Computed values

Q: What does WC give for VPd2Zn (P4/mmm)?
A: The volume is 13.8 Å³ per atom.

Task: estimate the vdW-DF-C09 result for rock-salt InP (biaxially strained by -1% in the (110) plane) (remark: without LO-TO splitting).
Answer: highest zone-center phonon frequency 194 cm⁻¹
As measured, unstrained InP (zinc blende, F-43m) has a highest zone-centre phonon of 305 cm⁻¹ (single crystal, 300 K, Raman scattering).

Task: estimate the r²SCAN result for Ge3Si2C3 (Fmm2).
Answer: formation energy 0.28 eV per atom

Q: What does PET-OMAD-S (machine-learned potential) give for InGa2Al3P6 (P-4m2)?
A: The bulk modulus is 78 GPa.

Task: estimate the r2SCAN+D3(BJ)-ATM+SOC result for Sn2WZrS8 (C2/m).
Answer: volume 23.0 Å³ per atom

Q: What does SevenNet-0 (machine-learned potential) give for SrGa2O4 (P21/m) (remark: without LO-TO splitting)?
A: The highest zone-center phonon frequency is 568 cm⁻¹.

Task: estimate the HSE06+D3(BJ) result for α-As2Se3 (-3% [001] uniaxial strain).
Answer: calculated smallest direct gap 1.994 eV, energy relative to the unstrained cell 7.125 meV/atom and uniaxial stress, positive in tension -3.161 GPa
Measurements on unstrained As2Se3 (phase not stated) find a smallest direct gap of 2.2 eV (single crystal, optical absorption and photoconduction).

Q: What does r²SCAN give for infinite-layer SrCuO2 (P4/mmm) (+2.25% shear strain between [110] and [001])?
A: The mean distance to the nearest neighbour is 2.111 Å, the shortest distance from Sr to its first shell of neighbours is 2.585 Å and the longest distance from Sr to its first shell of neighbours is 2.626 Å.

Task: estimate the r2SCAN+D3(BJ) result for BeZnSe2 (R-3m).
Answer: volume 16.5 Å³ per atom

Q: What does GGA-PBEsol give for MoS3 (Imma)?
A: The density is 4.298 g/cm³, the mean distance to the nearest neighbour is 2.241 Å, the lattice constant a is 6.765 Å, the lattice constant b is 8.049 Å, the lattice constant c is 5.452 Å and the mean distance from the S site to its first shell of neighbours is 2.213 Å.

Q: What does r²SCAN give for CuAu-I-type MnPt?
A: The volume is 14.8 Å³ per atom.
Experiment gives it a volume of 13.79 Å³/atom (diffraction).

Q: What does LDA give for YPO2F2 (P-4m2)?
A: The density of states within about 0.2 eV of the Fermi level is 0.119 states/eV per atom.

Q: What does DD-r2SCANH give for V4I5Br3 (Cm) (remark: not the ground state)?
A: The calculated band gap is 4.00 eV.

Task: estimate the AM05 result for Pd2CoAgAs2 (P-4m2).
Answer: density of states within about 0.2 eV of the Fermi level 0.654 states/eV per atom, spin polarisation near the Fermi level 1.13 % and largest spin moment on one atom 1.095 μB

Q: What does GGA-PBEsol give for MgHgS2 (Pmc21)?
A: The transverse speed of sound in a polycrystal is 1.803 km/s and the elastic Debye temperature is 210.2 K.

Q: What does HISS give for MgAuGa (F-43m)?
A: The lowest optical phonon at the zone centre (negative if imaginary) is 128.7 cm⁻¹.

Task: estimate the LDA result for Mo2CuRh (P4/mmm).
Answer: density of states within about 0.2 eV of the Fermi level 1.021 states/eV per atom and mean Fermi velocity 3.538 10⁵ m/s

Q: What does PBEsol+DMFT give for IrMo2Si3 (P4/mmm)?
A: The largest lasting moment of a d shell in the paramagnet is 0.127 μB, the largest instantaneous moment of a d shell is 1.727 μB and the mass enhancement of the quasiparticles is 1.102.

Task: estimate the LAK result for Al2CuNiZn2Ti2 (P-4m2).
Answer: volume 14.3 Å³ per atom

Task: estimate the LDA result for Ta2Se (P4/nmm) (+2.4% [100] uniaxial strain).
Answer: density of states within about 0.2 eV of the Fermi level 0.593 states/eV per atom

Task: estimate the GGA-PBEsol result for Bi5SbWO12 (P1) (+4.5% biaxial strain in the (010) plane).
Answer: volume 15.9 Å³ per atom

Task: estimate the EAM (force field) result for Al2AuPdTa2 (C2/m) (remark: doubtful: it relaxed to a cell whose proportions differ from the given one's by over 8%).
Answer: bulk modulus 151 GPa

Task: estimate the GGA-PBEsol result for LuYLi2SeS3 (Pm).
Answer: formation energy -1.85 eV per atom

Task: estimate the r2SCAN+D4 result for cubic MgRbCl3 (+1% biaxial (110) strain at constant perpendicular cell length).
Answer: static dielectric constant 8.8